Simulation summary

- Rb2SnAs2 (space group Ibam, No. 72): HSE06 calculated largest energy gap near the Fermi level 1.473 eV, calculated energy gap between occupied and unoccupied states 1.473 eV
- CaCuIn2 (space group Cmcm): LDA DOS within ~0.2 eV of EF 0.322 states/eV per atom
- Zn3Al2Si3N8 (space group Pm, No. 6), C_N (site 6 of 8), 1 of 16 replaced: OFR2 (remark: doubtful: it includes the strain energy of another functional's geometry) substitution energy E_sub 1.28 eV
- NiSeS (space group R-3m, No. 166), nanosheet, number of layers: 1: r²SCAN+D3(BJ) ΔHf -0.30 eV atom⁻¹
- GaAl6P4As3 (space group Imm2), neutral As-on-Al antisite (next to 1 As and 3 P), 28-atom cell, from the pure elements: PBEsol defect formation energy 2.46 eV
- In4HgTe3 (space group P2/c, No. 13): GAM DOS within ~0.4 eV of EF 0.377 states/eV per atom
- Heusler VCo2Ga, (110) slab, thickness t = 4.0 Å: PBEsol net magnetization 0.00 μ_B/atom
- AlB2-type WB2: SCAN calculated bandgap 0.00 eV; vs measured: WB2 (P63/mmc): band gap 0 eV (metallic, no gap)
- HfTaS2Te2 (space group P3m1, No. 156), neutral V_S (next to 3 Ta), cell size N_atoms = 24: r²SCAN+rVV10 DOS within ~0.4 eV of EF 0.330 states/eV per atom
- Hf2Co3Ge, film, in (10-10) orientation,, approximately 9 Å thick, indexed in the ordered unit cell, with Mn on the outermost Co sites: HSE06 net magnetization 0.80 μ_B/atom
- In4Ga3Te6Se (space group P-1): MACE-MPA-0 (machine-learned potential) min. optical phonon freq. at Γ (imag. as negative) 37.65 cm-1
- 2H-CuAlO2, Mn_Cu, 1 of 8 replaced: r²SCAN+rVV10 net spin magnetic moment per cell 4 μ_B, max. atomic spin moment ms 3.536 μ_B